At the PBEsol+DMFT at 600 K, paramagnetic level, monoclinic CrAlLi2O4 (space group P2/c) (double counting: following, kelvin: 600) shows a gap of the paramagnet by DMFT of 3.2 eV, a paramagnet's largest lasting local moment along one axis by DMFT of 2.9 μB and a largest instantaneous local moment along one axis by DMFT of 3.06 μB. According to GGA-PBE, K2LiInSb2 (space group Ibam) has a net moment of 0.00 μB/atom. According to r²SCAN, tetragonal Mn2YRaO5 (space group P4/mmm) has a density of 7.08 g/cm³, an energy above competing phases of -38 meV/atom, a cohesive energy of 5.68 eV/atom and a states at Fermi level of 0.09 per eV per atom. At the r²SCAN level, monoclinic Ti3Li4O8 (space group C2) shows a volume of 9.4 Å³/atom. According to r²SCAN, cubic RuK2H6 (space group Fm-3m) has a calculated band gap of 0.91 eV. According to r²SCAN, orthorhombic calcium metatantalate (space group Aea2) has a volume of 12.5 Å³/atom. Measurements on CaTa2O6 (Pnma) find a volume of 12.41 Å³/atom (diffraction). According to r²SCAN+U, rhombohedral iron trifluoride (space group R3) has an energy of formation of -2.60 eV/atom. Experimentally, FeF3 (R-3c) has a formation enthalpy of -1042.3 kJ/mol (298 K). According to r²SCAN+U, BeMnF4 (space group I41/amd) has a highest vibration at Γ, without the longitudinal shift of 846 cm⁻¹. According to r²SCAN+U fit to orders, tetragonal V2RuO6 (space group P4_2/mnm) (transition: Curie) has a magnon bandwidth by the fit to orders of 135 meV and a spin-wave stiffness by the fit to orders of 66 meV Å². According to r²SCAN, hexagonal SnTi2B2 (space group P-6m2) has a shear modulus of 134 GPa and a Young's modulus of 316 GPa. At the HSE level, monoclinic promethium(III) oxide (remark: 4f levels left out) shows a calculated least direct gap of 5.37 eV. At the r²SCAN level, triclinic CoNaGeO4 (space group P-1) (no spin) shows a shear modulus of 66 GPa and a Young's modulus of 163 GPa. At the r²SCAN level, NbSi2N4 (space group P63/mmc) shows an energy of formation of -1.15 eV/atom. At the r²SCAN+U+rVV10 level, orthorhombic VInCl3 (space group Imma) shows a largest altermagnetic splitting of 0.10 eV, a mean altermagnetic splitting of 0.018 eV and a lead of the best altermagnetic order over the best other of 8.7 meV per magnetic atom. According to r²SCAN, rhombohedral Cu6Zr2P5 (space group R-3m) has a volume of 15.0 Å³/atom. At the GGA-PBE level, monoclinic Bi3PbIrBr2 (space group C2/m) shows an energy of formation of -0.36 eV/atom. At the r²SCAN+rVV10 level, hexagonal Al2(SeO3)3·6H2O (space group P-62c) shows a volume of 10.8 Å³/atom. At the r²SCAN level, BaSr2As2 (space group P-3m1) shows an energy of formation of -1.35 eV/atom. According to r²SCAN+U, orthorhombic MnNiBeO4 (space group Pnma) has a calculated band gap of 0.32 eV. At the GGA-PBEsol level, rhombohedral Pt4Hf3 (space group R-3) (compare: elements) shows a band gap in PBEsol of 0.00 eV. According to GGA-PBE, orthorhombic CoVB3 (space group Cmcm) has a bulk modulus of 292 GPa. At the r²SCAN level, hexagonal NbLa3Sb5 (space group P-62m) (no spin) shows an energy of formation of -1.07 eV/atom. According to r²SCAN+U fit to orders, 9R-cesium nickel trifluoride has a magnon bandwidth by the fit to orders of 30 meV, a Curie-Weiss temperature by the fit to orders of -56 K, a magnon speed by the fit to orders of 3.8 km/s and a mean-field Néel temperature by the fit to orders of 107 K. As measured, CsNiF3 (phase not stated) has a Curie-Weiss temperature of -75 K (not the form ordering near 2.7 K). According to r²SCAN, orthorhombic Mn3RbO6 (space group Cmcm) has a net moment of 0.00 μB/atom. According to HSE, rhombohedral LAO (space group R-3c) has a calculated band gap of 5.31 eV. Measurements on LaAlO3 (R-3c) find a band gap of 5.6 eV (single crystal, optical measurement). According to r²SCAN+U, tetragonal MoHfBa2O6 (space group P4/mmm) has a shear modulus of 102 GPa and a Young's modulus of 256 GPa. According to r²SCAN, orthorhombic NiFeMnH3 (space group Cmmm) has a net moment of 1.07 μB/atom. According to r²SCAN, RbHgF3 (space group P4/mmm) has a density of 6.46 g/cm³, an energy above competing phases of -26 meV/atom and a cohesive energy of 2.94 eV/atom. At the r²SCAN+rVV10 level, trigonal CoCuP2S6 (space group P-31c) shows a volume of 18.3 Å³/atom. According to r²SCAN, hexagonal yttrium trifluoride (space group P6_3/mmc) has a density of 5.25 g/cm³, an energy above competing phases of 67 meV/atom and a cohesive energy of 6.11 eV/atom. Experiment gives YF3 (Pnma) a density of 5.069 g/cm³ and a cohesive energy of 6.14 eV per atom (heats of formation). At the r²SCAN level, hexagonal Au2Cu3Ba (space group P6/mmm) shows a volume of 19.1 Å³/atom. At the r²SCAN level, Rb2Li11Se6 (space group R3m) shows a density of 2.68 g/cm³, an energy above competing phases of 62 meV/atom, a cohesive energy of 3.07 eV/atom and a states at Fermi level of 0.04 per eV per atom.